When cubic CaBeGe in F-43m, No. 216 is calculated with DFT (PBEsol) (remark: without LO-TO splitting), the ω_max(Γ) is 317 cm⁻¹.
When monoclinic SnSi4GeC4 in Cm, No. 8 is calculated with DFT (PBEsol), the formation energy per atom is 0.18 eV atom⁻¹.
When tetragonal InGaSbAs in P4/nmm, No. 129 is calculated with HISS (remark: doubtful), the density of electronic states g(E) within roughly 0.2 eV on either side of the Fermi level is 0.331 states/eV per atom.
When Zr2MnRh in P4/mmm is calculated with r2SCAN meta-GGA, the lattice constant a is 3.224 Å, the length of lattice vector c is 6.449 Å, the D_calc is 8.428 g/cc, the mean nearest-neighbour distance is 2.773 Å and the average distance from Mn to its 8 nearest neighbors is 2.753 Å.
We ran PBEsol+D3(BJ) on hexagonal lanthanum fluorosulfide in P6_3/mmc, No. 194 and found that its computed E_g (direct) is 1.670 eV. As measured, LaSF (P4/nmm) has a band gap of 2.71 eV (powder, diffuse reflectance).
When tetragonal ordered Sc0.2Al0.8N in I-4m2, No. 119 (uniaxial [100] strain of -2.25%) is calculated with DFT-LDA, the computed bandgap energy is 2.41 eV. In experiments on Sc0.2Al0.8N (wurtzite, P63mc), the band gap is 5.4 eV (film, optical absorption).
When trigonal TiGe3C4 in P3m1, No. 156 (keeping the TiSi3C4 lattice) is calculated with PBEsol+DMFT, the largest local d moment surviving at long times in the paramagnet is 0.027 Bohr magnetons and the largest instantaneous d-shell magnetic moment is 1.471 Bohr magnetons.
When tetragonal CsKCa2Sb2 in P4mm, No. 99 is calculated with r2SCAN meta-GGA, the m_e* is 0.64 m_e.
When cubic Mg2NiPd in Fm-3m, No. 225 is calculated with DFT (PBEsol), the bulk elastic modulus is 100 GPa.
When tetragonal TiNbGa2 in P4/mmm, No. 123 is calculated with r2SCAN-L (remark: doubtful: it includes the strain energy of another functional's geometry), the formation energy per atom is -0.39 eV atom⁻¹.
We ran WC on hexagonal MoCo5 in P-62m, No. 189 and found that its computed bandgap energy is 0.00 eV.
When orthorhombic Al3BP3As in Pmm2, No. 25 is calculated with DFT-LDA, the formation energy per atom is -0.36 eV atom⁻¹.
When trigonal SrCaZn2Si2 in P-3m1, No. 164 is calculated with DFT-LDA, the formation energy per atom is -0.50 eV atom⁻¹.
We ran r2SCAN meta-GGA on MnFeIr6Al4 in C2/m and found that its average volume per atom is 13.6 Å3/atom.
We ran r2SCAN meta-GGA on rhombohedral SrPd4O8 in R-3m, No. 166 and found that its D_calc is 5.431 g/cc, its mean nearest-neighbour distance is 2.077 Å, its lattice constant a is 6.191 Å and its mean distance between the palladium site and the 6 closest atoms is 2.060 Å.
When Mg3CdSTe3 in R3m is calculated with PET-OMat-S (machine-learned potential), the bulk elastic modulus is 37 GPa.
When TaMo5 in C2/m is calculated with PET-MAD-S 1.6 (machine-learned potential), the formation energy per atom is -0.08 eV atom⁻¹.
We ran SevenNet-0 (machine-learned potential) on RbPbIrH6 in F-43m (remark: without LO-TO splitting) and found that its ω_max(Γ) is 1924 cm⁻¹.
When orthorhombic PdPtSi2 in Pmc2_1, No. 26 is calculated with r2SCAN meta-GGA, the average volume per atom is 14.9 Å3/atom.
We ran r2SCAN meta-GGA on MgZn2O3 in P-3m1 and found that its computed E_g (direct) is 2.580 eV. In experiments on MgZn2O3 (alloy, P63mc), the band gap is 3.99 eV (film, optical transmission).
When TiSiC2 in P63mc (-1.5% biaxial strain in the (10-10) plane) is calculated with r2SCAN meta-GGA, the average volume per atom is 11.5 Å3/atom.
We ran HSEsol on orthorhombic TiVMoCo in Imm2, No. 44 and found that its computed bandgap energy is 0.00 eV.
We ran PET-OMat-S (machine-learned potential) on tetragonal Li2BeSiTe4 in I-4, No. 82 and found that its formation energy per atom is -0.52 eV atom⁻¹.
When trigonal ordered PtSe0.5S1.5 in P-3m1, No. 164 is calculated with r2SCAN+D3(BJ), the highest Gamma-point phonon wavenumber of the calculated cell is 350.6 cm⁻¹ and the energy of mixing ΔE_mix (reference states: PtS2 and PtSe2, both in space group P-3m1) is 2.718 meV atom⁻¹.